Task: estimate the MACE-MPA-0 (machine-learned potential) result for InAlAsSb (R3m) (on the lattice of InGaAsSb) (remark: without LO-TO splitting).
Answer: highest zone-center phonon 327 cm⁻¹

Task: estimate the PBEsol+SOC result for N<sub>2</sub>TiW (#187) (-1% biaxial strain in the (0001) plane) (remark: doubtful: the average over energy may be far from the value at the Fermi level itself, and can even change the other way).
Answer: density of states within about 0.2 eV of the Fermi level 0.449 states/eV per atom

Q: What does MACE-MPA-0+D3(BJ) (machine-learned potential) give for YPtBi (F-43m) (+1.6% uniaxial strain along [001], other dimensions held)?
A: The energy relative to the unstrained cell is 2.919 meV/atom and the uniaxial stress, positive in tension is 2.321 GPa.

Task: estimate the rigid-ion Morse (force field) result for cubic SrTiO3 (Pm-3m) (-2% biaxial strain in the (111) plane) (remark: without LO-TO splitting).
Answer: highest zone-center phonon 747 cm⁻¹
Measurements on unstrained SrTiO3 (cubic perovskite, Pm-3m) find a highest zone-centre phonon of 544 cm⁻¹ (single crystal, 300 K, infrared ellipsometry).

Q: What does DFT (r2SCAN) give for ordered Sn<sub>0.5</sub>Si<sub>0.5</sub>O<sub>2</sub> (#9) (+1.2% uniaxial strain along [010])?
A: The volume is 16.5 Å³ per atom.

Q: What does PET-OMAD-S (machine-learned potential) give for PbGe7 (P3m1)?
A: The formation energy is 0.11 eV per atom.

Q: What does DFT (LDA) give for BiCa<sub>2</sub>Cl (#156) (remark: doubtful)?
A: The hole mass (harmonic mean over directions) is 0.659 m_e.

Q: What does GFN1-xTB (tight binding) give for ordered AlP<sub>0.5</sub>As<sub>0.5</sub> (#160)?
A: The transverse speed of sound in a polycrystal is 3.294 km/s and the elastic Debye temperature is 393.8 K.

Task: estimate the HSE06@PBE result for YLuAl2O6 (I-42m).
Answer: theoretical band gap 5.65 eV

Q: What does SevenNet-l3i5 (machine-learned potential) give for Al<sub>2</sub>As<sub>3</sub>Ga (#119) (+3% biaxial strain in the (110) plane) (remark: without LO-TO splitting)?
A: The highest zone-center phonon is 359 cm⁻¹.

Task: estimate the DFT (r2SCAN) result for ordered Sn<sub>0.375</sub>Ge<sub>0.625</sub> (#215).
Answer: lattice constant a 6.019 Å, density 5.476 g/cm³ and mean distance to the nearest neighbour 2.559 Å

Task: estimate the PBE0@PBE result for GeO<sub>8</sub>Si<sub>2</sub>Sn (#71) (+2% uniaxial strain along [100]).
Answer: theoretical smallest direct gap 5.098 eV